Gd2O3 (space group P-3m1), on the lattice of La2O3
functional: LDA (VWN)
maximum local spin moment: 6.905 Bohr magnetons

SnSSe, two-dimensional structure, isotropic in-plane strain of -2%
functional: HSE06@PBE
remark: doubtful
electron affinity χ: 5.0 eV

TiCu (space group P4/mmm)
functional: GGA-PBEsol
mean magnitude of the group velocity on the Fermi surface: 2.755 10⁵ m/s
maximum local spin moment: 0.495 Bohr magnetons

monoclinic Ga₅AlAs₆ (space group Cm, No. 8), [001] axis strained uniaxially by +0.8%
functional: GGA-PBEsol
hole conductivity effective mass (directional harmonic mean): 0.083 m_e
strain energy per atom: 0.471 meV per atom
uniaxial tensile stress (negative in compression): 0.857 GPa

tetragonal BaTi₃O₆ (space group P4/mmm, No. 123)
functional: GGA-PBE
total magnetic moment per atom: 0.2 μB per atom

tetragonal ordered GaAs₀.₅Sb₀.₅ (space group P4̄m2, No. 115), lattice parameters set to In₂AsSb values
functional: GGA-PBEsol
remark: doubtful
Voigt–Reuss–Hill shear modulus: 24.65 GPa
isotropic Young's modulus in the Voigt–Reuss–Hill (VRH) scheme: 51.22 GPa
second-order elastic constant C11: 53.38 GPa
second-order elastic constant C12: -2.24 GPa
second-order elastic constant C13: 3.95 GPa
second-order elastic constant C33: 48.65 GPa

WSeTe (space group Cm)
functional: optB88-vdW
calculated bandgap: 0.7 eV

cubic Ba₂NaRuO₆ (space group Fm3̄m, No. 225)
functional: r²SCAN
mean atomic volume: 14 Å³/atom

cubic ordered Cd₀.₇₅Zn₀.₂₅Se (space group P4̄3m, No. 215)
functional: r²SCAN
calculated E_g^dir: 1.171 eV

GeTi3O8 (space group C2)
functional: GLLB-SC
calculated bandgap: 5.9 eV

trigonal W₂SnReS₈ (space group P3m1, No. 156)
functional: LAK
electronic density of states near the Fermi level (within about 0.4 eV): 0.204 states/eV per atom

cubic Laves phase SrPd₂
functional: r²SCAN
softest optical mode frequency at q = 0 (negative if unstable): 82.47 1/cm

cubic ordered Sn₀.₅Si₀.₅O₂ (space group F4̄3m, No. 216), lattice parameters set to TiSiO₄ values
functional: GGA-PBEsol
softest optical mode frequency at q = 0 (negative if unstable): -213.7 1/cm
mean clamped-ion dielectric constant: 2.151
static refractive index n(0) averaged over directions: 1.467
birefringence (n_e − n_o): 0.000

rhombohedral Sr₂BN₂I (space group R3̄m, No. 166)
functional: GGA-PBE
softest optical mode frequency at q = 0 (negative if unstable): 51.09 1/cm

rhombohedral Ag₂ZrWO₆ (space group R3̄, No. 148)
functional: PET-MAD-S 1.6 (machine-learned potential)
K_0: 168 GPa

orthorhombic Cs₃Cl₂Br (space group Immm, No. 71), [100] axis strained uniaxially by -3.6%
functional: GGA-PBEsol
softest optical mode frequency at q = 0 (negative if unstable): 40.09 1/cm
mean clamped-ion dielectric constant: 2.574
static refractive index n(0) averaged over directions: 1.604

antiperovskite La₃AlC, -3% equibiaxial strain in (001)
functional: PBE+D3(BJ)
strain energy per atom: 20.43 meV per atom
mean in-plane normal stress in the tension-positive convention: -4.165 GPa

PbTe (space group Pm-3m), on the lattice of InTe
functional: PW91
electronic density of states near the Fermi level (within about 0.2 eV): 0.618 states/eV per atom
mean magnitude of the group velocity on the Fermi surface: 6.868 10⁵ m/s

trigonal CaCd₂As₂ (space group P3̄m1, No. 164), +3% equibiaxial strain in (0001)
functional: WC
softest optical mode frequency at q = 0 (negative if unstable): 62.20 1/cm

tetragonal Ir₂Pd (space group I4/mmm, No. 139), -0.8% equibiaxial strain in (001)
functional: GGA-PBEsol
mean atomic volume: 14 Å³/atom

tetragonal ordered Hf₀.₂₅Zr₀.₇₅O₂ (space group P4̄m2, No. 115), [001] axis strained uniaxially by +3.6%
functional: HSE06@PBE
calculated bandgap: 6.3 eV

rhombohedral ordered MnS₀.₅Se₀.₅ (space group R3̄m, No. 166)
functional: SevenNet-0 (machine-learned potential)
softest optical mode frequency at q = 0 (negative if unstable): 104.0 1/cm

SnBi₂Se₄, two-dimensional structure
functional: GGA-PBEsol
remark: doubtful
electron work function: 5.0 eV

trigonal In₅BN₆ (space group P31m, No. 157)
functional: PET-OMat-S (machine-learned potential)
softest optical mode frequency at q = 0 (negative if unstable): 94.27 1/cm

orthorhombic KNaGeAs₂ (space group Ima2, No. 46), -1% equibiaxial strain in (001)
functional: WC
mean atomic volume: 28 Å³/atom

rhombohedral ordered Hf₀.₂Zr₀.₈N (space group R3̄m, No. 166)
functional: r²SCAN
remark: doubtful: it includes the strain energy of another functional's geometry
ΔE_f: -2.0 eV/atom

hexagonal Ho (space group P6₃/mmc, No. 194)
functional: GGA-PBE
electronic density of states near the Fermi level (within about 0.2 eV): 5.150 states/eV per atom
mean magnitude of the group velocity on the Fermi surface: 0.852 10⁵ m/s
spin polarization P close to the Fermi level: -64.34 %
maximum local spin moment: 3.481 Bohr magnetons
measured: ordered moment = 9.5 μB (hexagonal, for Ho, neutron diffraction)

Pt2Bi3P (space group P21)
functional: GGA-PBE
electronic density of states near the Fermi level (within about 0.4 eV): 0.349 states/eV per atom

rhombohedral ZrNbCSi (space group R3m, No. 160)
functional: GGA-PBEsol
electronic density of states near the Fermi level (within about 0.2 eV): 0.705 states/eV per atom
mean magnitude of the group velocity on the Fermi surface: 3.411 10⁵ m/s

hexagonal HfRhGe (space group P6̄2m, No. 189), +1.5% equibiaxial strain in (101̄0)
functional: r²SCAN
mean atomic volume: 17 Å³/atom

rhombohedral LiHg (space group R3̄m, No. 166)
functional: GGA-PBEsol
mean atomic volume: 19 Å³/atom
measured: LiHg (Pm-3m): volume = 17.76 Å³/atom (diffraction)

rhombohedral ordered Zr₀.₅Hf₀.₅N (space group R3̄m, No. 166)
functional: GGA-PBEsol
ρ: 10.67 g/cm^3
average nearest-neighbour interatomic distance: 2.248 Å
cell length a: 3.195 Å
c-axis lattice parameter: 15.73 Å
average distance from the Hf site to its 6 nearest neighbors: 2.233 Å